Tersoff (force field) run on Si5Ge (space group P2_1) finished: volume = 19.2 Å³ per atom
DFT (r2SCAN) run on YPd6Sb (space group P4/mmm) finished: volume = 16.7 Å³ per atom
r2SCAN-L run on MgScHf (space group P4/nmm) finished: volume = 22.6 Å³ per atom
DFT (r2SCAN) run on Cr2Pt3 (space group I4/mmm) (remark: doubtful: it relaxed to a cell whose proportions differ from the given one's by over 8%) finished: volume = 14.8 Å³ per atom
DFT (r2SCAN) run on Hg3Se2Cl2 (space group I2_13) finished: volume = 27.7 Å³ per atom [experiment: volume 26.56 Å³/atom (diffraction)]
optB88-vdW run on CdGa4Sb4Te (space group R3m) finished: volume = 31.7 Å³ per atom
hybrid DFT (HSE06) run on Nb2W2CN3 (space group Pmm2) finished: volume = 10.5 Å³ per atom
DFT (r2SCAN) run on YZrAs (space group P4/nmm) finished: volume = 22.4 Å³ per atom
DFT (r2SCAN) run on MnPd2 (space group C2/m) (remark: not the ground state) finished: volume = 15.0 Å³ per atom
Stillinger-Weber (force field) run on hexagonal CdSe, at 4 gigapascals finished: volume = 25.9 Å³ per atom [experiment: CdSe (P63mc) at ambient pressure: volume 28.05 Å³/atom (diffraction)]
rVV10 run on Ta2NbS6 (space group Cm) finished: volume = 20.0 Å³ per atom
DFT (r2SCAN) run on YCo2SiSb (space group I4mm) finished: volume = 16.8 Å³ per atom